Crystal & Symmetry & System & Method & Remark & Result & expt. \\
\hline
rock-salt GeC & - & - & PBEsol+D3(BJ) & - & V/N 10.0 Å³ per atom & - \\
GaTe & - & two-dimensional structure & PBE0@PBE & - & theoretical smallest valence-to-conduction band gap at the same k-point 3.394 eV & - \\
FeB-type MnB & Pnma & +3% biaxial strain in the (001) plane & DFT (PBEsol) & - & magnetization M 0.91 Bohr magnetons per atom & MnB (Pnma): net moment 0.92 μB/atom (at 10 K, by vibrating-sample magnetometry, on a single crystal) \\
ordered InSe0.5S0.5 & - & two-dimensional structure & r2SCAN+D3(BJ) & doubtful & valence band maximum below the vacuum level 6.53 eV & - \\
ordered In0.5Al0.5P0.75As0.25 & R3m, #160 & - & DFT (PBE) & - & V/N 24.2 Å³ per atom & - \\
Co2RuO4 & Imma, #74 & - & DFT (PBE) & - & DOS within ~0.4 eV of E_F 0.551 states/eV per atom; electron spin polarization in an energy window around E_F -13.39 %; largest local magnetic moment (spin contribution) 2.149 μB & - \\
TaAs & I4_1md, #109 & +1% (001) biaxial strain & DFT (PBE) & without LO-TO splitting & top zone-centre optical mode 249 cm-1 & unstrained TaAs (non-centrosymmetric body-centred tetragonal, I41md): highest zone-centre phonon 260.9 cm⁻¹ (single crystal, 300 K, polarized Raman scattering) \\
W2AlN & P63/mmc & - & DFT (PBE) & without LO-TO splitting & top zone-centre optical mode 584 cm-1 & - \\